Relaxed structures from a DFT study of interstitial K in Nb2O5 (C2/c)

They can include metastable forms and reference structures, such as a clean host or a free molecule. Learned potentials proposed many of the starting structures, and made any amorphous part.

A periodic cell (KNb20O50, charge +1), relaxed in DD-RSH-CAM with forces of up to 0.14 eV/Å left:
71
Lattice="6.3972 -7.3394 0.0298 -7.8231 -2.4465 5.3619 -4.9713 -7.3394 -5.4214" pbc="T T T"
Nb -3.508 -6.107 -4.061
Nb -0.697 -13.469 -4.024
Nb -3.592 -11.025 -4.045
O -5.315 -6.731 -4.012
O -1.751 -14.993 -3.404
O -1.781 -10.126 -3.399
O 2.203 -11.935 -2.841
O -4.268 -9.532 -2.806
O -7.164 -10.016 -2.72
O -0.81 -7.579 -2.72
O -0.779 -12.463 -2.562
O -3.276 -11.898 -2.047
O 3.201 -9.491 -1.986
O -3.261 -6.998 -2.035
Nb -7.934 -8.517 -1.55
Nb -4.247 -13.437 -1.4
O -6.06 -12.84 -1.372
Nb 2.132 -10.957 -1.36
Nb -1.476 -10.93 -1.405
O 0.335 -10.344 -1.384
Nb -4.267 -8.504 -1.359
Nb -1.452 -6.085 -1.399
O 0.4 -5.546 -1.439
O -6.118 -7.98 -1.305
Nb 2.22 -6.057 -1.174
O -2.457 -14.341 -0.727
O -8.91 -11.986 -0.735
O -2.506 -9.401 -0.727
O -2.408 -4.56 -0.74
O 4.003 -6.987 -0.554
O -4.929 -14.947 -0.155
O -8.087 -9.693 -0.203
O -4.862 -5.116 -0.199
O 1.443 -7.579 -0.061
O 1.418 -2.708 -0.094
O -4.94 -9.993 -0.023
O -7.873 -14.418 0.096
O -1.581 -11.84 0.093
O -1.495 -7.067 0.064
O -1.454 -2.173 0.099
O -10.415 -10.132 0.624
O -3.971 -2.769 0.619
O -3.987 -12.553 0.659
O -4.025 -7.627 0.675
O 2.433 -5.209 0.716
Nb -8.641 -11.105 1.22
O -6.777 -11.538 1.319
O -0.422 -9.203 1.289
K -6.822 -8.613 1.35
Nb -2.215 -8.581 1.296
Nb 1.369 -8.635 1.347
O -6.757 -6.348 1.252
Nb -8.626 -5.995 1.287
Nb -4.887 -6.002 1.333
O -0.383 -4.339 1.317
Nb -2.164 -3.681 1.261
Nb -4.935 -11.055 1.399
O -9.506 -7.632 1.921
O -3.122 -10.116 1.999
O -3.164 -5.19 1.998
O 0.721 -7.084 2.565
O -5.617 -4.562 2.572
O -5.441 -9.67 2.82
O -2.218 -7.587 2.77
O -8.594 -5.109 2.799
O -4.694 -7.018 3.348
O -4.75 -2.098 3.268
Nb -2.877 -10.941 4.049
Nb -2.873 -6.123 4.022
O -1.084 -10.349 4.053
Nb -5.693 -3.618 4.053

A periodic cell (KNb20O50, net moment 1 μB), relaxed in DD-RSH-CAM with forces of up to 0.15 eV/Å left:
71
Lattice="6.3972 -7.3394 0.0298 -7.8231 -2.4465 5.3619 -4.9713 -7.3394 -5.4214" pbc="T T T"
Nb -0.786 -13.569 -4.156
O 1.065 -13.994 -4.051
Nb -3.469 -11.016 -4.051
K 1.039 -11.085 -4.026
Nb -3.478 -6.184 -3.977
O -1.767 -15.044 -3.396
O -1.68 -10.105 -3.439
O -4.177 -9.509 -2.874
O -0.785 -12.487 -2.723
O -7.144 -10.037 -2.596
O -0.737 -7.576 -2.566
O -3.994 -4.797 -2.57
O -3.235 -11.916 -2.035
O 3.163 -9.48 -2.02
O -3.151 -7.062 -2.02
O 0.43 -10.455 -1.452
Nb -1.432 -11.013 -1.419
Nb -7.838 -8.502 -1.445
Nb -4.232 -8.54 -1.383
O -6.028 -7.92 -1.407
Nb -1.428 -6.072 -1.351
Nb -4.243 -13.436 -1.341
O -6.096 -12.888 -1.306
Nb 2.155 -6.079 -1.309
O 0.371 -5.479 -1.345
Nb 2.236 -10.962 -1.175
O -8.825 -11.918 -0.76
O -2.463 -14.314 -0.727
O -2.385 -9.467 -0.732
O 3.906 -7.117 -0.681
O -2.366 -4.563 -0.586
O -8.059 -14.609 -0.206
O -4.834 -10.031 -0.203
O 1.442 -7.623 -0.098
O -4.932 -5.143 -0.094
O 1.494 -2.736 -0.125
O -4.905 -14.901 -0.024
O -1.459 -11.979 0.059
O -7.948 -9.42 0.056
O -1.424 -7.087 0.094
O -1.446 -2.206 0.124
O -10.361 -10.131 0.621
O -3.946 -7.676 0.62
O -3.982 -12.545 0.669
O 2.402 -5.262 0.674
O -3.933 -2.78 0.684
O -6.724 -11.265 1.251
Nb -8.595 -10.901 1.274
Nb -4.867 -10.917 1.336
O -0.351 -9.256 1.324
Nb -2.129 -8.607 1.25
O -6.786 -6.776 1.257
Nb -5.001 -6.207 1.313
Nb -8.585 -6.147 1.258
Nb 1.415 -8.592 1.38
O -0.32 -4.307 1.411
Nb -2.087 -3.707 1.362
O -3.124 -10.103 2
O -9.485 -7.681 1.966
O -3.154 -5.229 1.985
O -5.65 -4.657 2.54
O -5.584 -9.47 2.567
O 0.728 -7.114 2.62
O -2.17 -7.588 2.69
O -8.583 -5.158 2.743
O -4.728 -7.007 3.266
O -4.679 -2.139 3.346
Nb -2.931 -6.091 3.861
Nb -2.844 -11.038 4.015
Nb -5.646 -3.671 4
O -7.462 -3.07 4.019

A periodic cell (KNb20O50, net moment 1 μB), relaxed in DD-RSH-CAM with forces of up to 0.16 eV/Å left:
71
Lattice="6.3972 -7.3394 0.0298 -7.8231 -2.4465 5.3619 -4.9713 -7.3394 -5.4214" pbc="T T T"
Nb -3.592 -11.025 -4.051
Nb -0.669 -13.482 -4.034
O -5.312 -6.724 -3.99
Nb -3.459 -6.083 -4.049
O -1.747 -14.993 -3.403
O -1.787 -10.13 -3.412
O 2.168 -11.92 -2.845
O -4.268 -9.539 -2.806
O -7.163 -10.011 -2.715
O -0.812 -7.598 -2.714
O -0.781 -12.459 -2.574
O -3.279 -11.903 -2.048
O 3.194 -9.482 -1.99
O -3.274 -7.008 -2.023
Nb -7.932 -8.508 -1.553
Nb -4.251 -13.435 -1.393
O -6.062 -12.837 -1.382
Nb 2.12 -10.966 -1.354
Nb -1.471 -10.933 -1.42
O 0.331 -10.327 -1.386
Nb -4.27 -8.509 -1.354
Nb -1.454 -6.07 -1.416
O 0.403 -5.546 -1.44
O -6.122 -7.97 -1.303
Nb 2.227 -6.058 -1.176
O -2.456 -14.338 -0.728
O -8.908 -11.987 -0.738
O -2.509 -9.41 -0.736
O -2.396 -4.546 -0.734
O 4.003 -6.989 -0.56
O -4.928 -14.954 -0.169
O -8.087 -9.689 -0.206
O -4.835 -5.114 -0.218
O 1.447 -7.574 -0.063
O 1.414 -2.709 -0.104
O -4.959 -9.99 -0.028
O -1.495 -7.072 0.047
O -7.868 -14.42 0.089
O -1.545 -11.833 0.087
O -1.458 -2.159 0.112
O -4.038 -12.551 0.64
O -10.414 -10.144 0.614
O -3.973 -2.762 0.63
O -3.997 -7.649 0.659
O 2.428 -5.202 0.711
Nb -8.643 -11.107 1.214
O -6.684 -6.345 1.246
O -6.79 -11.538 1.311
O -0.42 -9.195 1.279
Nb -2.229 -8.572 1.281
Nb 1.363 -8.63 1.348
Nb -4.897 -6.004 1.336
Nb -8.608 -5.945 1.269
O -0.383 -4.335 1.317
Nb -2.17 -3.684 1.268
Nb -4.938 -11.063 1.39
K -6.864 -8.59 1.367
O -3.121 -10.123 1.984
O -9.59 -7.694 1.964
O -3.132 -5.182 2.015
O 0.72 -7.079 2.564
O -5.595 -4.547 2.571
O -5.448 -9.652 2.81
O -2.217 -7.591 2.767
O -8.584 -5.141 2.851
O -4.681 -7.011 3.348
O -4.754 -2.086 3.27
Nb -2.875 -10.971 4.035
O -1.084 -10.347 4.045
Nb -2.874 -6.121 4.015
Nb -5.697 -3.607 4.056

A periodic cell (KNb20O50, charge -1), relaxed in DD-RSH-CAM with forces of up to 0.15 eV/Å left:
71
Lattice="6.3972 -7.3394 0.0298 -7.8231 -2.4465 5.3619 -4.9713 -7.3394 -5.4214" pbc="T T T"
Nb -0.784 -13.562 -4.17
O 1.064 -13.984 -4.052
K 1.044 -11.093 -4.03
Nb -3.468 -11.014 -4.035
Nb -3.477 -6.188 -3.957
O -1.782 -15.048 -3.391
O -1.689 -10.1 -3.438
O -4.186 -9.508 -2.878
O -0.79 -12.48 -2.727
O -7.139 -10.038 -2.592
O -0.727 -7.575 -2.571
O -3.996 -4.797 -2.565
O -3.229 -11.917 -2.036
O 3.164 -9.475 -2.024
O -3.13 -7.063 -2.015
O 0.431 -10.452 -1.459
Nb -7.837 -8.5 -1.455
Nb -1.441 -11.023 -1.431
Nb -4.233 -8.539 -1.378
O -6.024 -7.921 -1.399
Nb -1.431 -6.07 -1.36
O 0.374 -5.482 -1.35
Nb -4.251 -13.454 -1.321
O -6.1 -12.882 -1.309
Nb 2.157 -6.08 -1.306
Nb 2.227 -10.954 -1.171
O -8.827 -11.919 -0.758
O -2.447 -14.312 -0.721
O -2.392 -9.462 -0.724
O 3.898 -7.122 -0.686
O -2.368 -4.564 -0.587
O -8.055 -14.614 -0.205
O -4.833 -10.032 -0.203
O 1.439 -7.625 -0.101
O -4.941 -5.138 -0.096
O 1.493 -2.734 -0.118
O -4.901 -14.893 -0.019
O -1.451 -11.978 0.059
O -7.949 -9.424 0.053
O -1.423 -7.088 0.087
O -1.445 -2.205 0.13
O -10.362 -10.132 0.617
O -3.949 -7.672 0.621
O -3.968 -12.542 0.667
O 2.395 -5.26 0.666
O -3.925 -2.78 0.683
O -6.721 -11.269 1.247
Nb -2.121 -8.614 1.239
Nb -8.591 -10.896 1.263
Nb -4.87 -10.918 1.339
O -0.35 -9.264 1.33
O -6.78 -6.78 1.262
Nb -4.999 -6.204 1.312
Nb -8.58 -6.14 1.252
Nb 1.418 -8.583 1.388
O -0.327 -4.311 1.408
Nb -2.086 -3.708 1.362
O -3.118 -10.102 2.001
O -9.48 -7.672 1.963
O -3.168 -5.23 1.98
O -5.655 -4.659 2.545
O -5.581 -9.469 2.563
O 0.723 -7.125 2.624
O -2.175 -7.585 2.68
O -8.583 -5.156 2.749
O -4.733 -7.007 3.266
O -4.684 -2.146 3.349
Nb -2.927 -6.091 3.854
Nb -2.842 -11.043 4.013
Nb -5.648 -3.676 4.01
O -7.465 -3.068 4.022
